Pb6S5Se [Pmmm], neutral Se-on-S antisite (site 1 of 3), 24-atom cell
functional: HSE06
theoretical widest gap near the Fermi level: 0.782 eV
theoretical gap between filled and empty levels: 0.782 eV

(1 0 0) LaIrRhSnP surface [#129], t_film = 4.1 Å
functional: r2SCAN
density of states within about 0.2 eV of the Fermi level: 0.563 states/eV per atom

Sr2Ca2MgIn3 [#160]
functional: HSE06
theoretical band gap: 0.0 eV

HfSi2 [P21/m]
functional: vdW-DF2
volume: 18 Å³/atom
expt.: HfSi2 (Cmcm): volume = 16.23 Å³/atom (diffraction)

K2PbCr2O8 [#166]
functional: LDA
theoretical widest gap near the Fermi level: 2.304 eV
theoretical gap between filled and empty levels: 2.304 eV

(0 0 1) Cs2VF4 surface [#139], t_film = 14.6 Å
functional: PBEsol
remark: not the ground state
surface energy: 0.1 J/m2

Ti2InN MAX phase, substitutional Hf impurity at the Ti site (HfTi), 1 in every 16 substituted
functional: r2SCAN
substitution energy: 0.3 eV

MgNi4O8 [#166]
functional: r2SCAN
remark: not the ground state
largest spin moment on one atom: 1.676 μB

(1 1 0) magnesium methanide surface [#225], t_film = 15.3 Å
functional: r2SCAN
surface energy: 1.5 J/m2

terbium hexaboride [#221]
functional: PBEsol
remark: doubtful
density of states within about 0.2 eV of the Fermi level: 1.204 states/eV per atom

Ba3TaSn2O9 [P4/mmm], neutral Ba vacancy (site 1 of 2), 30-atom cell, from the pure elements
functional: r2SCAN
formation energy: 3.5 eV

Hf3SnSe8 [#10]
functional: rev-vdW-DF2
remark: doubtful: it includes the strain energy of another functional's geometry
formation energy: -1.1 eV/atom